{"compound": "chalcopyrite copper thiogallate", "system": "temperature: 300", "method": "Boltzmann equation in PBEsol", "mean lattice thermal conductivity at 300 K by the Boltzmann equation in PBEsol [W/(m K)]": 14.81, "lattice thermal conductivity in its worst direction at 300 K by the Boltzmann equation in PBEsol [W/(m K)]": 14.45, "ratio of the best direction's lattice thermal conductivity to the worst's at 300 K by the Boltzmann equation in PBEsol": 1.07, "mean width of the phonons, as a share of their frequency, at 300 K by the Boltzmann equation in PBEsol [%]": 1.88, "share of the lattice thermal conductivity that is tunnelling between modes at 300 K by the Boltzmann equation in PBEsol [%]": 1.14, "lab value": "thermal conductivity = 9.3 W/(m K) (295 K)"}
{"compound": "La₂Ni₂Te", "space_group": "P6̄m2", "method": "r²SCAN+rVV10", "density [g/cm³]": 6.97, "energy above competing phases [meV/atom]": 55, "cohesive energy [eV/atom]": 5.00, "states at Fermi level [per eV per atom]": 0.96}
{"compound": "Mo₅B₃", "space_group": "I4/mcm", "method": "G0W0@r²SCAN", "lifetime of electrons at 2 eV by G0W0 [fs]": 6.4, "inelastic mean free path of electrons at 2 eV by G0W0 [nm]": 1.7, "inelastic mean free path of electrons at 5 eV by G0W0 [nm]": 0.6, "lifetime of holes at 2 eV by G0W0 [fs]": 14.1, "inelastic mean free path of holes at 2 eV by G0W0 [nm]": 3.9}
{"compound": "K₂Cu₂ThS₄", "space_group": "C2/m", "method": "HSE06", "calculated band gap [eV]": 1.90, "lab value": "band gap = 2.17 eV (optical measurement)"}
{"compound": "ZrS₂ (zirconium disulphide)", "space_group": "P3̄m1", "method": "AMSET without the carriers' screening of phonons (r²SCAN's bands fitted to HSE06's, with spin-orbit coupling)", "mobility with 10¹⁹ holes per cm³ at 600 K by AMSET [cm²/(V s)]": 10}
{"compound": "Ag2SiSe3", "space_group": "P21/c", "method": "r²SCAN", "density [g/cm³]": 5.46, "energy above competing phases [meV/atom]": 18, "cohesive energy [eV/atom]": 3.33}
{"compound": "Pr₄SiSe₃", "space_group": "I4/mmm", "method": "r²SCAN", "phonon-limited resistivity at 300 K along the best direction in r2SCAN, with any correction for spin-orbit coupling [μΩ cm]": 23.65}
{"compound": "TiP-type zirconium monoarsenide", "space_group": "P6₃/mmc", "method": "r²SCAN, intrinsic part, bands filled at 300 K", "spin Hall conductivity in r2SCAN with the spin along its own flow [ħ/e S/cm]": 69, "spin Hall conductivity in r2SCAN [ħ/e S/cm]": -415}
{"compound": "PtSnO₄", "space_group": "I4₁md", "method": "HSE06", "formation energy [eV/atom]": -1.08}
{"compound": "La₁₂Co₅Ru", "space_group": "C2/m", "method": "linear response in r²SCAN", "electron-phonon coupling λ": 1.65}
{"compound": "chalcopyrite lithium gallium ditelluride", "system": "gap: HSE06, wavelength: 248, period: 100, width: 30, height: 100", "method": "Meep, on r²SCAN with the gap of HSE06", "wire-grid extinction ratio at 248 nm [dB]": 29.4, "wire-grid transmittance at 248 nm [%]": 54}
{"compound": "Sn₂Te₅", "space_group": "C2/m", "method": "r²SCAN", "magnetic moment [μB/atom]": 0.00}
{"compound": "Lu₂Mo₄O₁₅", "space_group": "P2₁/c", "method": "r²SCAN", "volume [Å³/atom]": 15.4}
{"compound": "In₂GeS", "space_group": "I4̄2d", "method": "r²SCAN+rVV10", "density [g/cm³]": 5.07, "energy above competing phases [meV/atom]": 33, "cohesive energy [eV/atom]": 3.43}
{"compound": "HgTeO₄", "space_group": "C2/c", "system": "gap: HSE06", "method": "MPB, on r²SCAN with the gap of HSE06", "shortest wavelength at which a waveguide's dispersion is anomalous [nm]": 676}
{"compound": "HfTaN", "space_group": "P4/nmm", "method": "Ziman's formula (on r²SCAN's electron-phonon coupling, with PBEsol's spin-orbit correction)", "rise of the phonon-limited resistivity with temperature at 300 K in r2SCAN, with any correction for spin-orbit coupling [% per K]": 0.393}
{"compound": "Li3As", "space_group": "P63/mmc", "system": "element: Li", "method": "r²SCAN, harmonic", "root-mean-square displacement of Li along one axis at 298 K by r2SCAN [Å]": 0.148}
{"compound": "(111)-oriented Sr₂ZnGe₂OS₆ surface", "space_group": "P4̄2₁m", "method": "r²SCAN+rVV10", "surface energy [J/m2]": 0.75}
{"compound": "luzonite-type In₀.₂₅Ga₀.₇₅P", "space_group": "P4̄3m", "method": "ensemble Monte Carlo (on r²SCAN's valleys corrected by HSE06)", "drift velocity of electrons at 100 kV/cm [10⁷ cm/s]": 0.87}
{"compound": "Ho₃ScO₆", "space_group": "R3̄", "method": "r²SCAN+rVV10", "shear modulus [GPa]": 71, "Young's modulus [GPa]": 186}
{"compound": "Hf3GeO8", "space_group": "I-42m", "method": "r²SCAN", "volume [Å³/atom]": 10.8}
{"compound": "Th₂AsTe", "space_group": "R3̄m", "method": "r²SCAN+rVV10", "magnetic moment [μB/atom]": 0.00}
{"compound": "CuSbTe₂ (copper antimony ditelluride)", "space_group": "Pnma", "method": "HSE06", "calculated band gap [eV]": 0.77}
{"compound": "Gd₂ZrO₅", "space_group": "P2₁/c", "method": "HSE06, on the structure from r²SCAN", "electronic permittivity": 4.10}